When B3Ca4LaO10 (Cm) is calculated with rev-vdW-DF2, the volume is 12.9 A^3/atom. In the lab, it shows a volume of 13.01 Å³/atom (diffraction).
When KCu4AsS4 (P21) is calculated with r2SCAN0, the volume is 19.7 A^3/atom. Measurements on it find a volume of 19.65 Å³/atom (293 K, diffraction).
We ran HSE06 on CaMn2O4 (Pbcm) and found that its site-resolved spin magnetic moment of Mn is 3.27 μB. In the lab, it shows an ordered moment of 3.6 μB (orthorhombic, for Mn, 4.2 K).
We ran rev-vdW-DF2 on CGeTi2 MAX phase (P63/mmc) and found that its E_f is -0.88 eV/atom.